DFT results

| formula | symmetry | system | experiment | theory | remark | highest optical phonon frequency at Γ [1/cm] |
|---|---|---|---|---|---|---|
| Pt-Ir-Al compound Pt3IrAl4 | R3 | - | - | PET-OMat-S (machine-learned potential) | without LO-TO splitting | 352 |
| HfGeO4 | P-4m2 | in the unit cell of HfSnO4 | - | SevenNet-l3i5 (machine-learned potential) | without LO-TO splitting | 635 |
| magnesium aluminum tantalum oxide (Mg2AlTaO6) | Fm-3m | - | - | GGA-PBEsol | without LO-TO splitting | 964 |
| In-Sn compound InSn | P63/mmc | (11-20) biaxial strain, ε = +0.5% | - | GGA-PBEsol | without LO-TO splitting | 126 |
| Mn-Co-Ag-Sn compound MnCoAgSn | F-43m | - | - | LDA | without LO-TO splitting | 198 |
| barium aluminum niobium oxide (Ba2AlNbO6) | P4/mmm | - | - | r²SCAN+D3(BJ)-ATM | without LO-TO splitting | 691 |
| Ag-Ni-Sn compound AgNi2Sn | Pmm2 | - | - | MACE-MPA-0 (machine-learned potential) | without LO-TO splitting | 204 |
| Bi3Sb | R3m | +1% biaxial strain in the (0001) plane | - | PBEsol+D3(BJ) | without LO-TO splitting | 130 |
| calcium bismuth oxide (Ca2Bi2O5) | P21/c | - | - | MACE-MPA-0 (machine-learned potential) | without LO-TO splitting | 577 |
| TaGeSi | I4mm | in the unit cell of WGeSi | - | GGA-PBE | without LO-TO splitting | 341 |
| hexagonal MoSi2 | - | ε = +2.4% along [1-100], all other strain components zero | unstrained MoSi2 (I4/mmm): highest zone-centre phonon 440 cm⁻¹ (Raman scattering) | GGA-PBEsol | without LO-TO splitting | 409 |
| InBNP | P3m1 | under biaxial strain of -2.4% in the (0001) plane, other dimensions fixed | - | PET-MAD-S 1.6+D3(BJ) (machine-learned potential) | without LO-TO splitting | 930 |